Computed values

## VClF (Pmma)
r2SCAN+U results
average volume per atom: 18.0 Å3/atom

## monoclinic zinc tungsten oxide
r2SCANh results
average volume per atom: 10.9 Å3/atom
measured: volume 11.03 Å³/atom (diffraction)

## Ba3Ga5Si (P-6m2)
DFT (r2SCAN) results
average volume per atom: 28.2 Å3/atom

## Ge2TeSe (P63mc)
r2SCAN+D4 results
average volume per atom: 26.3 Å3/atom

## NbBaNaO4 (P-3m1)
DFT (PBE) results
average volume per atom: 17.6 Å3/atom

## PdFe3Ti4 (Im-3m)
DFT (r2SCAN) results
average volume per atom: 14.1 Å3/atom

## eta2-AlCu
DFT (PBE) results
average volume per atom: 14.1 Å3/atom
measured: volume 14.03 Å³/atom (diffraction)

## Bi2Ga3Ni2 (R-3m)
DFT (PBE) results
average volume per atom: 21.3 Å3/atom

## FeRb2F4 (I4/mmm)
DFT (PBEsol) results
average volume per atom: 17.1 Å3/atom

## palladium thiophosphate (P-3m1)
r2SCAN+rVV10 results
average volume per atom: 22.9 Å3/atom
measured: volume 22.54 Å³/atom (diffraction)

## Al2NiMn2 (I4/mmm)
DFT (r2SCAN) results
average volume per atom: 12.7 Å3/atom

## potassium aluminum hexahydride (P21/c)
DFT (PBE) results
average volume per atom: 15.7 Å3/atom

## BiPtBaF (P4/nmm)
DFT (r2SCAN) results
average volume per atom: 24.2 Å3/atom

## Ag3VS4 (Pmn21)
r2SCAN+rVV10 results
average volume per atom: 21.6 Å3/atom

## BNT (R3)
DFT (r2SCAN) results
average volume per atom: 11.8 Å3/atom

## Li7N2Br (R-3m)
r2SCAN+rVV10 results
average volume per atom: 12.4 Å3/atom